{"formula": "MoSi2-type Zr2Pd", "sg": "I4/mmm", "xc": "PBEsol", "mean atomic volume [Å^3/atom]": 19.4, "experiment": "volume 19.87 Å³/atom (diffraction)"}
{"formula": "GaRu2Y2", "sg": "No. 71", "case": "(001) face", "xc": "the study of adsorption in HSE06 (starting from r2SCAN's structures)", "HSE06 adsorption energy of H [eV]": -0.683}